We ran GW (G0W0 from PBE) on Pb₂ZrTiS₆ [Amm2, orthorhombic] and found that its theoretical minimum vertical band gap is 1.782 eV.
When TiGeSiO6 [P2] (-1% uniaxial strain along [010]) is calculated with rigid-ion Morse (force field), the energy relative to the unstrained structure is 0.359 meV per atom and the uniaxial tensile stress (negative in compression) is -0.660 GPa.
We ran DFT (LDA) on SnP₂ [P2₁/m, monoclinic] and found that its formation energy from the elements is 0.09 eV/atom.
We ran WC on GaAl₂ [P3̄m1, trigonal] (remark: doubtful: the k-mesh, or the interpolation on it, may be too coarse) and found that its DOS within ~0.2 eV of EF is 0.387 states/eV per atom.
When HfZrO₄ [P2₁/c, monoclinic] is calculated with LAK (remark: doubtful: it includes the strain energy of another functional's geometry), the energy relative to the R3̄m phase is -59.72 meV per atom.
When BaSrTi₂O₆ [Amm2, orthorhombic] (+1% [100] uniaxial strain) is calculated with rigid-ion Morse (force field) (remark: doubtful), the energy relative to the unstrained structure is 0.595 meV per atom and the uniaxial tensile stress (negative in compression) is 1.460 GPa.
We ran DFT-PBEsol on Sr2GeTiO6 [P-3m1] and found that its formation energy from the elements is -2.60 eV/atom.
We ran DFT (r2SCAN) on ZrNb₂MoN₄ [P3m1, trigonal] and found that its DOS within ~0.2 eV of EF is 0.308 states/eV per atom.
We ran LDA+U on Ba₃SnTi₂O₉ [Cmmm, orthorhombic] and found that its hole effective mass (harmonic mean over directions) is 1.110 m₀.
We ran SevenNet-0 (machine-learned potential) on LaYAl₂O₆ [P3̄m1, trigonal] and found that its lowest zone-centre optic mode frequency (negative when imaginary) is 98.05 cm⁻¹.
When Pt₂HgSe₃ [P3̄m1, trigonal] is calculated with DFT (r2SCAN), the DOS within ~0.4 eV of EF is 0.170 states/eV per atom.
When 2H-CuInO₂ (+2% [0001] uniaxial strain) is calculated with hybrid DFT (HSE06), the theoretical minimum vertical band gap is 2.530 eV.
When LiNbO₃ [C2/m, monoclinic] is calculated with MACE-MPA-0 (machine-learned potential), the average volume per atom is 12.7 Å³ per atom. In the lab, LiNbO3 (R3c) shows a volume of 10.61 Å³/atom (293 K, diffraction).
We ran GFN1-xTB (tight binding) on Al₃GaAs₄ [P4̄3m, cubic] (+4.5% (111) biaxial strain) and found that its average volume per atom is 23.6 Å³ per atom.
When Sn₄S₃Se₅ [Cm, monoclinic] (-4.5% biaxial strain in (010), no Poisson relaxation) is calculated with HSE06@PBE, the theoretical minimum vertical band gap is 0.924 eV.
When a freestanding sheet of MoO₂ is calculated with PBE+U, the CBM depth below vacuum is 5.75 eV.